Simulation summary

[DFT-HSE06] KBe2Br2F3 in P321: theoretical electronic band gap = 6.3 eV
[r2SCAN+rVV10] Ta₄C₂PCl in No. 164: theoretical electronic band gap = 0.0 eV
[DFT-HSE06] Li₂TiTeO₆ in No. 146: theoretical electronic band gap = 4.1 eV; vs experimental value: Li2TiTeO6 (Pnn2): band gap = 3.67 eV
[HSEsol] Cs₂HgAs₂ in No. 60: theoretical electronic band gap = 1.4 eV
[HSEsol] PbMg₂Cl₆ in No. 162: theoretical electronic band gap = 5.1 eV
[DFT-HSE06] Tl₂BaTe₂ in No. 166: theoretical electronic band gap = 1.8 eV
[r2SCAN+U] K₄LiMnFe₄O₁₀ in No. 122: theoretical electronic band gap = 2.1 eV
[DFT-PBE] TmPt₂Al in No. 166 (remark: 4f levels left out): theoretical electronic band gap = 0.0 eV
[HSEsol] K₂Hg₆S₇ in No. 113: theoretical electronic band gap = 1.4 eV; vs experimental value: band gap = 1.51 eV
[DFT-HSE06] Rb2AgVSe4 in Fddd: theoretical electronic band gap = 1.6 eV
[r2SCAN+rVV10] TaNiAl in No. 63: theoretical electronic band gap = 0.0 eV
[an optimally tuned hybrid with spin-orbit coupling] RbAgO₂ in No. 63: theoretical electronic band gap = 3.3 eV
[DFT-HSE06] AgLuS₂ in No. 109: theoretical electronic band gap = 1.9 eV
[r2SCAN+rVV10] aluminum thiophosphate (AlPS₄) in No. 82: theoretical electronic band gap = 2.6 eV
[DFT-HSE06] SrSi₂O₂N₂ in No. 36: theoretical electronic band gap = 5.3 eV; vs experimental value: SrSi2O2N2 (P1): band gap = 5.88 eV
[r2SCAN+rVV10] Ca₂Ni₃O₆ in No. 12: theoretical electronic band gap = 0.8 eV